{"formula": "potassium metavanadate", "sg": "Pbcm", "lab value": "volume 15.87 Å³/atom (diffraction)", "xc": "RPBE", "atomic volume [Å³/atom]": 19}